Calculated properties

At the LDA level, CuAgS (Cmcm) (ε_biax = -2.4% in the (010) plane) (remark: doubtful: it relaxed to a cell whose proportions differ from the given one's by over 8%; without LO-TO splitting) shows a highest phonon wavenumber at q = 0 (without LO–TO splitting) of 327 cm-1.
At the GFN1-xTB (tight binding) level, Sn4Ge5C (R3m) (remark: without LO-TO splitting) shows a highest phonon wavenumber at q = 0 (without LO–TO splitting) of 583 cm-1.
According to PET-OMAD-S (machine-learned potential), CdZnTe2 (P3m1) (remark: without LO-TO splitting) has a highest phonon wavenumber at q = 0 (without LO–TO splitting) of 176 cm-1.
According to PBEsol, TiTa2Al9 (Fmmm) (+0.5% biaxial strain in the (001) plane) (remark: without LO-TO splitting) has a highest phonon wavenumber at q = 0 (without LO–TO splitting) of 374 cm-1.
According to PET-MAD-S 1.6+D3(BJ) (machine-learned potential), GaAl3N4 (P3m1) (remark: without LO-TO splitting) has a highest phonon wavenumber at q = 0 (without LO–TO splitting) of 824 cm-1.
According to PBE+D3, A7 Sb (ε_biax = -1% in the (0001) plane) (remark: without LO-TO splitting) has a highest phonon wavenumber at q = 0 (without LO–TO splitting) of 147 cm-1. As measured, unstrained Sb (R-3m) has a highest zone-centre phonon of 155.8 cm⁻¹ (single crystal, 7 K, femtosecond pump-probe reflectivity).
According to SevenNet-l3i5 (machine-learned potential), TiCa2TeO6 (C2/m) (remark: without LO-TO splitting) has a highest phonon wavenumber at q = 0 (without LO–TO splitting) of 686 cm-1.
According to PET-OMAD-S (machine-learned potential), B2 RhY (remark: without LO-TO splitting) has a highest phonon wavenumber at q = 0 (without LO–TO splitting) of 148 cm-1.